Task: estimate the LDA result for diamond cubic Si (Fd-3m).
Answer: Voigt-Reuss-Hill Poisson ratio ν$_{VRH}$ 0.223, hardness (Vickers, empirical estimate) 9.939 GPa, isotropic aggregate V$_{P}$ 8.798 km s⁻¹, polycrystalline transverse sound velocity 5.256 km s⁻¹ and Debye temperature from elastic constants 642.6 K
In the lab, Si (Fd-3m) shows a Poisson's ratio of 0.22 (298 K), a microindentation hardness of 11.28 GPa, a longitudinal speed of sound of 8.4 km/s (298 K), a transverse speed of sound of 5420 m/s (average value) and a Debye temperature of 645 K (cubic, single crystal).

Q: What does GGA-PBEsol give for In3Al3AsSb5 (Pmm2) (+2% biaxial strain in the (001) plane, other dimensions held)?
A: The calculated smallest valence-to-conduction band gap at the same k-point is 0.182 eV.

Q: What does PET-OMat-S+D3(BJ) (machine-learned potential) give for HgZnS$_{2}$ (P3m1) (uniaxial [11-20] strain of +1%)?
A: The average volume per atom is 22.6 Å^3/atom.

Q: What does Stillinger-Weber (force field) give for GaN ((0001) biaxial strain, ε = -2%)?
A: The lowest zone-center optical phonon frequency (negative if imaginary) is 172.8 cm^-1.

Q: What does GGA-PBEsol give for AlB2-type ScB$_{2}$ (P6/mmm) (uniaxial [1-100] strain of -1%)?
A: The average volume per atom is 9.7 Å^3/atom.
When unstrained ScB2 (P6/mmm) is measured, the volume is 10.08 Å³/atom (diffraction).

Q: What does r²SCAN give for Na$_{2}$V$_{2}$O$_{5}$F$_{2}$ (C2/c)?
A: The magnetization M is 0.00 μB/atom.

Task: estimate the MACE-MPA-0 (machine-learned potential) result for SrCu$_{3}$AuSb$_{2}$ (R3m).
Answer: elastic stiffness c11 109.4 GPa, elastic stiffness c12 50.51 GPa, elastic stiffness c13 45.63 GPa, elastic stiffness c33 82.50 GPa and elastic stiffness c44 -14.33 GPa

Task: estimate the r2SCAN+rVV10 result for Sn$_{3}$Pb$_{3}$C$_{4}$Ge$_{2}$ (P3m1).
Answer: ΔE$_{f}$ 0.94 eV/atom

Q: What does revTPSS give for TiNbN$_{2}$ (P4/mmm) ((001) biaxial strain, ε = +1.5%)?
A: The calculated E$_{g}$ is 0.00 eV.

Q: What does GGA-PBEsol give for Be$_{2}$TaVC$_{2}$ (P-6m2) ((10-10) biaxial strain, ε = +0.75%)?
A: The average volume per atom is 8.6 Å^3/atom.

Q: What does PBE0@PBE give for trirutile ZnTa$_{2}$O$_{6}$ (under uniaxial strain of -2.4% in the [110] direction, other dimensions fixed)?
A: The calculated E$_{g}$ is 5.39 eV.
In experiments on unstrained ZnTa2O6 (Pbcn), the band gap is 4.36 eV.

Task: estimate the revTPSS result for LaBiAl2O6 (P-3m1).
Answer: calculated E$_{g}$ 2.18 eV

Q: What does WC give for TiWAl$_{6}$ (P4/mmm)?
A: The N(E) within ~0.2 eV of E$_{F}$ is 0.353 states/eV per atom.

Q: What does PBE+U give for BaGdAuSi$_{3}$ (Fddd)?
A: The lattice constant a is 8.439 Å, the lattice parameter b is 14.51 Å and the unit-cell edge length c is 18.16 Å.

Q: What does GGA-PBEsol give for Hg$_{2}$Zn$_{3}$S$_{4}$Se (R3m)?
A: The ΔE$_{f}$ is -0.50 eV/atom.

Task: estimate the MACE-MPA-0 (machine-learned potential) result for SnPb$_{2}$Ge$_{3}$ (I-4m2).
Answer: elastic stiffness c44 17.35 GPa

Task: estimate the GGA-PBEsol result for HfZrTi$_{2}$Si$_{4}$ (Pmmm).
Answer: average volume per atom 15.7 Å^3/atom

Task: estimate the GGA-PBE result for InGaN2 (P3m1) (-3% uniaxial strain along [1-100]).
Answer: lowest zone-center optical phonon frequency (negative if imaginary) 101.7 cm^-1

Task: estimate the rev-vdW-DF2 result for WMo$_{3}$O$_{8}$ (Pmm2).
Answer: ΔE$_{f}$ -2.08 eV/atom

Q: What does r²SCAN give for WPI (P-6m2)?
A: The N(E) within ~0.2 eV of E$_{F}$ is 0.558 states/eV per atom.

Task: estimate the r²SCAN result for a freestanding sheet of CuNiO$_{4}$ (+3% equibiaxial in-plane strain).
Answer: magnetization M 0.17 μB/atom

Task: estimate the BLYP result for half-Heusler YPdBi (F-43m).
Answer: lowest zone-center optical phonon frequency (negative if imaginary) 110.1 cm^-1

Task: estimate the rev-vdW-DF2 result for In$_{2}$NP (P-3m1).
Answer: average volume per atom 17.0 Å^3/atom

Task: estimate the PBE+U result for GdAlO$_{3}$ (P3m1).
Answer: magnetization M 1.40 μB/atom